Calculated properties

formula	space group	case	experiment	theory	average volume per atom [Å^3/atom]
beta-moly disilicide	P6222	-	MoSi2 (I4/mmm): volume = 13.42 Å³/atom (diffraction)	PBEsol	13.2
MnS2	Pnnm	-1.5% uniaxial strain along [100]	unstrained MnS2 (Pa-3): volume = 18.76 Å³/atom (diffraction)	PBEsol	13.4
cubic Laves phase LaAl2	Fd-3m	-	-	PBEsol	21.8
tetragonal SnWO5	I4mm	P = 3 GPa	-	PW91	18.6